Calculations on V2TaNbO8 (C2/m, #12) (-1.5% biaxial strain in the (100) plane) with PET-OMat-S (machine-learned potential) yield a volume of 11 Å³/atom.

Calculations on Cd2HgZnS4 (P3m1) (P3m1 order with 40% unlike pairs) with Stillinger-Weber (force field) yield a volume of 24 Å³/atom.

Calculations on In2GaAlO6 (P-6m2, #187) (+0.75% uniaxial strain along [0001]) with SevenNet-0+D3(BJ) (machine-learned potential) yield a volume of 11 Å³/atom.

With optB88-vdW, we obtain for CdI2-type hafnium diselenide a volume of 26 Å³/atom.

With MACE-MPA-0 (machine-learned potential), we obtain for AgCuSnSe3 (Cm, #8) a volume of 26 Å³/atom.

With r2SCAN, we obtain for CdZn2Te3 (C2221, #20) (+2.25% biaxial strain in the (100) plane) a volume of 31 Å³/atom.

Calculations on ZnGeN2 (zinc germanium nitride) (P3m1, #156) (+1.6% uniaxial strain along [11-20]) with LDA yield a volume of 11 Å³/atom. When unstrained ZnGeN2 (Pna21) is measured, the volume is 11.40 Å³/atom (diffraction).

Calculations on cubic perovskite yttrium orthoaluminate (Pm-3m, #221) (at 2 GPa) with WC yield a volume of 10 Å³/atom. Measurements on YAlO3 (P63/mmc) at ambient pressure find a volume of 12.34 Å³/atom (diffraction).

With PET-MAD-S 1.6 (machine-learned potential), we obtain for KCuTiN2 (P-4m2, #115) a volume of 16 Å³/atom.

With LDA, we obtain for CdZnSeTe (P3m1, #156) a volume of 27 Å³/atom.

With PBEsol, we obtain for chalcopyrite BeSiN2 (I-42d) (+2.4% uniaxial strain along [001]) a volume of 8 Å³/atom. Experimentally, unstrained BeSiN2 (Pna21) has a volume of 8.36 Å³/atom (diffraction).

Calculations on GaN5O14 (I-4, #82) (+4.5% biaxial strain in the (001) plane) with r2SCAN+D3(BJ) yield a volume of 13 Å³/atom. Measurements on unstrained GaN5O14 (C2) find a volume of 12.78 Å³/atom (173 K, diffraction).

With vdW-DF-cx, we obtain for antifluorite magnesium germanide (Fm-3m, #225) a volume of 22 Å³/atom.

Calculations on TaNbBi2 (Imm2, #44) with r2SCAN yield a volume of 23 Å³/atom.

Calculations on Cr2SbTe (P-6m2, #187) (-2.4% biaxial strain in the (0001) plane) with r2SCAN+rVV10 yield a volume of 22 Å³/atom.

With PBEsol, we obtain for ScGeSbTe4 (I-4m2, #119) a volume of 29 Å³/atom.

Calculations on In2CTe (R-3m) (at 0.5 GPa) with PBE yield a volume of 21 Å³/atom.

Calculations on 2H-tungsten diselenide (P63/mmc, #194) (+3% biaxial strain in the (0001) plane) with PBE+D3(BJ) yield a volume of 21 Å³/atom. Experimentally, unstrained WSe2 (P63/mmc) has a volume of 20.15 Å³/atom (diffraction).

With LDA, we obtain for MgS (F-43m) a volume of 22 Å³/atom. Experiment gives MgS (Fm-3m) a volume of 17.61 Å³/atom (diffraction).

With PBE, we obtain for ScInN2 (R-3m) a volume of 12 Å³/atom.

Calculations on Sc4Fe2InAl (Pmmm, #47) with PW91 yield a volume of 18 Å³/atom.

Calculations on LiBiV4O12 (P-1, #2) (at 2.5 GPa) with PBEsol yield a volume of 11 Å³/atom.

With MACE-MPA-0 (machine-learned potential), we obtain for CaCdHg6S8 (P-42m, #111) a volume of 28 Å³/atom.

Calculations on VNbTi2Si4 (Pmmm, #47) (at 2.5 GPa) with PET-OMat-S (machine-learned potential) yield a volume of 14 Å³/atom.